Calculated properties

W$_2$ZnCuO$_8$ in P$\bar{1}$, no. 2 by DFT-r2SCAN -> volume 11 Å³ per atom
Zr6FeBi2 in P-62m by DFT-PBEsol -> volume 21 Å³ per atom
Sn$_5$Ga$_2$La$_4$ in P2/m, no. 10 by r2SCAN+rVV10 -> volume 28 Å³ per atom
CaIn2P2 in P63/mmc by DFT-HSE06 -> volume 25 Å³ per atom; vs experimental value: volume 24.39 Å³/atom (90 K, diffraction)
wülfingite (zinc dihydroxide) by HSE06+D3 -> volume 10 Å³ per atom; vs experimental value: volume 10.66 Å³/atom (120 K, diffraction)
Bi$_4$Te$_5$S in R$\bar{3}$m, no. 166 by r2SCAN+rVV10 -> volume 33 Å³ per atom
SnZrO$_3$ in R3m, no. 160 by DFT-r2SCAN -> volume 15 Å³ per atom
In$_4$K$_{14}$O$_{13}$ in P2$_1$/c, no. 14 by r2SCAN+rVV10 -> volume 20 Å³ per atom
RuSb in Pnma, no. 62 by DFT-PBEsol -> volume 18 Å³ per atom; vs experimental value: volume 18.15 Å³/atom (diffraction)
Cu2Ga2Te3S in C2 by r2SCAN+rVV10 -> volume 25 Å³ per atom
Ag$_3$SbSe$_4$ in I$\bar{4}$2m, no. 121 by r2SCAN+rVV10 -> volume 27 Å³ per atom
ZnSc$_3$O in Pm$\bar{3}$m, no. 221 by DFT-r2SCAN -> volume 16 Å³ per atom
orthorhombic perovskite GaSmO$_3$ by DFT-r2SCAN -> volume 11 Å³ per atom
Nd2Pt3Sn5 in Cmc21 by DFT-r2SCAN -> volume 23 Å³ per atom
tetragonal PtTb4Zn3 in P4/mmm by DFT-r2SCAN -> volume 22 Å³ per atom
Sc$_4$As$_3$Te in Cmmm, no. 65 by r2SCAN+rVV10 -> volume 21 Å³ per atom